Computed values

According to LDA, Cs₂IrBr₅ (P4/mmm) has an E_form of -1.44 eV per atom.
According to MS1, Ga₂Al₄AsBi₅ (P3m1) ((112̄0)-plane biaxial strain: +2%) has a total energy per atom referenced to zero strain of 4.996 meV/atom and an average of the two in-plane principal stresses (tension taken as positive) of 1.778 GPa.
At the HSE06 level, Cr₆AgSe₈ (R3̄) shows an E_form of -0.02 eV per atom.
At the r2SCAN level, Ag₃BiSe₄ (C2/m) shows a cell volume per atom of 23.3 Å³/atom.
At the LDA (VWN) level, D03 Fe₃Ge shows a magnetization M of 1.24 Bohr magnetons per atom. In experiments on it, the saturation moment per atom is 1.323 μB (saturation magnetisation).
According to RPA@r2SCAN, Ti₄FeAu (P4/mmm) has an E_form of -0.26 eV per atom.
According to r2SCAN, Ti₃W (Immm) has a S-wave velocity of the polycrystalline material of 2.518 km/s and a Debye temperature ΘD from the average sound velocity of 328.9 K.
At the SevenNet-l3i5 (machine-learned potential) level, Sr₄Ga₆O₁₂S (I4̄3m) shows a Hill shear modulus of 22.32 GPa, an isotropic Young's modulus in the Voigt–Reuss–Hill (VRH) scheme of 61.09 GPa, an elastic constant C11 of 99.22 GPa, an elastic constant C12 of 66.56 GPa, an elastic constant C44 of 27.51 GPa and a Poisson's ratio from the Hill-averaged bulk and shear moduli of 0.368.
At the PET-OMAD-S (machine-learned potential) level, TiBi (P213) (on the lattice of ZrBi) shows a Hill shear modulus of 15.37 GPa, an isotropic Young's modulus in the Voigt–Reuss–Hill (VRH) scheme of 42.06 GPa, an elastic constant C11 of 95.78 GPa, an elastic constant C12 of 31.83 GPa, an elastic constant C44 of 8.96 GPa and a Poisson's ratio from the Hill-averaged bulk and shear moduli of 0.368.
At the PBEsol level, IrBiS (P2₁3) shows a hole conductivity effective mass (directional harmonic mean) of 0.401 m_e.
According to DD-r2SCANH, NaCl-type SrO has a calculated lowest direct bandgap of 5.997 eV. In experiments on it, the smallest direct gap is 5.79 eV (NaCl type, single crystal, 2 K, direct gap at X point).
According to r2SCAN, MgMn2Hg2Te5 (Cm) (on the lattice of MgCd2Hg2Te5) has a calculated band gap Eg of 0.60 eV.
At the MACE-MPA-0 (machine-learned potential) level, Ca₄TiRuO₈ (Cmmm) shows a cell volume per atom of 12.8 Å³/atom.
According to r2SCAN, Y2HfTiZn12 (P-6m2) has a reflectance R at λ = 589 nm of 54.94 %, a refractive index n (λ = 589 nm) of 2.616, an extinction coefficient κ (λ = 589 nm) of 3.186, a refractive index n (λ = 193 nm) of 1.226 and an extinction coefficient κ (λ = 193 nm) of 2.432.
According to HSE06, Hf₂Pd₃Au₄ (C2/m) (uniaxially strained by +1.6% along [010]) has a calculated band gap Eg of 0.00 eV.
According to PET-OMat-S (machine-learned potential), ScTe₃ (Cmcm) (remark: doubtful: it includes the strain energy of another functional's geometry) has an E_form of -0.69 eV per atom.
According to vdW-DF-cx, Zr₄ZnCd (P4/nmm) has an electronic DOS in a window of about ±0.4 eV centered on the Fermi energy of 0.963 states/eV per atom.
At the r2SCAN level, Ti3Se4 (P63/m) shows an electronic DOS in a window of about ±0.4 eV centered on the Fermi energy of 0.547 states/eV per atom.
At the r2SCAN+D3(BJ) level, HfPt₂S₂Se₄ (Cm) shows a hole conductivity effective mass (directional harmonic mean) of 0.968 m_e.
According to SevenNet-0 (machine-learned potential), Mn2TaNbO8 (P2) has a lowest optical phonon frequency at Γ (imaginary shown as negative) of 105.1 cm-1.
At the r2SCAN level, Pb₄SSeTe₂ (C2) shows an E_form of -0.56 eV per atom.
At the HSE06 level, SnSi₃C₂Ge₂ (P4̄m2) (remark: doubtful: it includes the strain energy of another functional's geometry) shows an E_form of 0.15 eV per atom.
At the r2SCAN level, YPt₂Ge₂ (P4/nmm) (remark: without LO-TO splitting) shows a highest-frequency Γ mode without LO–TO splitting of 258 cm-1.
According to rVV10, C₅H₆N₂O₅ (P1̄) (remark: doubtful) has a CBM effective mass of 6.22 m_e.
According to BLYP, LuSbO₄ (I4₁/a) has a calculated band gap Eg of 2.63 eV.
At the vdW-DF-C09 level, K₂PdS₂ (Cmc2₁) shows a cell volume per atom of 24.0 Å³/atom.
According to r2SCAN+D3(BJ), C₆Cl₄S₄ (P2₁/c) has an E_form of 0.10 eV per atom.
At the mBEEF level, Hg3Zn5S6Te2 (P3m1) (+1% uniaxial strain along [0001]) (remark: doubtful: the gap is so narrow that the bands may be crossed or inverted) shows a calculated lowest direct bandgap of 0.130 eV.
At the DD-RSH-CAM level, C6H2B2Cl2Te4 (P-1) (at 2 GPa) shows a calculated lowest direct bandgap of 3.417 eV.
According to PBEsol, PtAu₄Mg₄ (I4/mmm) has a cell volume per atom of 16.8 Å³/atom.
According to PBEsol, HfZr3Mo2Si4 (Amm2) has a calculated band gap Eg of 0.00 eV.
At the PBEsol level, MoRu6Co3 (P3m1) (+3% biaxial strain in the (10-10) plane, other dimensions held) shows a calculated band gap Eg of 0.00 eV.